compound	symmetry	system	experiment	theory	remark	result
monoclinic C5H5Br3GaN	No. 14	-	-	r2SCAN+D3(BJ)	-	theoretical energy band gap 3.96 eV
orthorhombic Al2PAs	No. 31	-1.2% uniaxial strain along [010]	-	OFR2	-	CBM effective mass 0.34 m₀
trigonal Cu2Au2Sn	No. 156	-	-	PET-MAD-S 1.6 (machine-learned potential)	without LO-TO splitting	highest optical phonon frequency at Γ 189 cm^-1
monoclinic Ca4SnGeSe6	No. 12	-	-	DFT (PBEsol)	-	formation energy from the elements -1.45 eV/atom
tetragonal Mg3Sn2ZnO6	No. 99	at 4.5 GPa	-	DD-r2SCANH	-	theoretical energy band gap 3.01 eV
trigonal GaAlP2	No. 156	+2% biaxial strain in the (0001) plane, other dimensions held	-	DFT (PBEsol)	-	mean nearest-neighbor separation 2.388 Å; min. Ga–1NN distance 2.383 Å; maximum distance from Ga to its first-shell neighbors 2.397 Å
MnTe2	R-3m	-	MnTe2 (Pa-3): ordered moment 4.28 μB (for Mn, at 4 K)	r2SCAN+rVV10	-	density of electronic states g(E) within roughly 0.2 eV on either side of the Fermi level 0.401 states/eV per atom; spin polarisation near the Fermi level 67.91 %; maximum atom-resolved spin moment 3.535 Bohr magnetons
orthorhombic BaSr3O8	No. 25	+2.25% shear strain between [001] and [100]	-	DD-r2SCANH	-	theoretical energy band gap 6.03 eV